Simulation summary

Task: estimate the DFT (PBEsol) result for BaOsO3 [Pm-3m] (at 16 GPa).
Answer: lowest zone-centre optic mode frequency (negative when imaginary) 136.5 cm-1

Task: estimate the r2SCAN meta-GGA result for wurtzite-kesterite Ag2ZnSiS4 (under biaxial strain of -1.5% in the (010) plane).
Answer: volume per atom 21 Å3/atom

Task: estimate the HSE06 hybrid DFT result for CrAu2 [Fmmm, No. 69].
Answer: calculated band gap 0.0 eV

Task: estimate the r2SCAN meta-GGA result for MgBeGe2As2P2 [C2, No. 5].
Answer: electron effective mass 0.22 m₀

Q: What does DFT (PBEsol) give for Zr3Co4Zn [R-3m]?
A: The lowest zone-centre optic mode frequency (negative when imaginary) is 95.86 cm-1.

Task: estimate the DFT (PBEsol) result for CdAl4As4S [R3m, No. 160] (biaxially strained by +1% in the (10-10) plane, cell otherwise fixed).
Answer: ⟨d_NN⟩ 2.441 Å, shortest Cd nearest-neighbour distance 2.568 Å and distance from Cd to its farthest first-shell neighbor 2.588 Å

Q: What does r2SCAN meta-GGA give for MnCo5As [P4/mmm, No. 123] (remark: doubtful: it relaxed to a cell whose proportions differ from the given one's by over 8%)?
A: The net spin moment is 1.7 μB per atom.

Task: estimate the DFT (PBEsol) result for BaNbAuAs2 [I-4m2, No. 119] (at the lattice parameters of BaNbNiAs2).
Answer: calculated band gap 0.0 eV

Q: What does MGGAC give for BaLaFeO4 [I4mm, No. 107]?
A: The net spin moment is 0.7 μB per atom.

Task: estimate the r2SCAN meta-GGA result for MgThN2 [Pmmn].
Answer: electron effective mass 0.36 m₀

Q: What does GFN1-xTB (tight binding) give for Ga2PAs [P3m1, No. 156] (biaxially strained by +1% in the (0001) plane, cell otherwise fixed)?
A: The strain energy is 2.211 meV per atom and the average in-plane normal stress (+ tensile, − compressive) is 1.502 GPa.

Q: What does r2SCAN meta-GGA give for Ca3AlO [Pm-3m, No. 221]?
A: The density of electronic states g(E) within roughly 0.2 eV on either side of the Fermi level is 0.658 states/eV per atom.

Measurements on YN (Fm-3m) find a smallest direct gap of 1.45 eV (powder, optical absorption edge).
Q: What does r2SCAN0 give for YN [P63/mmc, No. 194]?
A: The calculated direct gap E_g,dir is 2.972 eV.

Measurements on unstrained Ta2Co (I4/mcm) find a volume of 15.49 Å³/atom (diffraction).
Q: What does HSE06 hybrid DFT give for Ta2Co [I4/mcm, No. 140] (under biaxial strain of +1% in the (110) plane)?
A: The volume per atom is 15 Å3/atom.

Q: What does HSE06 hybrid DFT give for YAsTe [P4/nmm]?
A: The volume per atom is 25 Å3/atom.

Q: What does HSE06 hybrid DFT give for HfZr4Cu [P4/mmm, No. 123]?
A: The density of electronic states g(E) within roughly 0.2 eV on either side of the Fermi level is 0.890 states/eV per atom.

Task: estimate the HSEsol result for CsRb2BiF6 [R3, No. 146] (biaxially strained by +1% in the (0001) plane, cell otherwise fixed).
Answer: calculated band gap 6.2 eV

Q: What does HISS give for FrRbAg2Te2 [P-3m1, No. 164] (+1.12% [11-20]/[1-100] shear strain)?
A: The calculated band gap is 1.5 eV.

Q: What does WC give for BaLaAg2Sb2 [P-3m1, No. 164]?
A: The ΔE_f is -0.8 eV per atom.

Task: estimate the MACE-MPA-0 (machine-learned potential) result for RhIn2 [Cmc21, No. 36] (-3% [001] uniaxial strain).
Answer: lowest zone-centre optic mode frequency (negative when imaginary) 33.21 cm-1

As measured, Cl (Cmce) at ambient pressure has a volume of 29.12 Å³/atom (160 K, diffraction).
Task: estimate the r2SCAN+D3(BJ) result for Cl [Fmmm, No. 69] (external pressure of 2 GPa).
Answer: volume per atom 25 Å3/atom

Q: What does rMS-RPBEl give for B2PAs [P-4m2, No. 115] (uniaxially strained by -3.6% along [100], zero transverse strain)?
A: The strain energy is 20.39 meV per atom and the uniaxial normal stress (compression negative) is -14.53 GPa.

Task: estimate the TASK result for LuAgF4 [P4/mmm, No. 123].
Answer: median optical excitation energy 14.15 eV

Q: What does HSE06 hybrid DFT give for AgInTe2 [R3m, No. 160]?
A: The density of electronic states g(E) within roughly 0.2 eV on either side of the Fermi level is 0.060 states/eV per atom.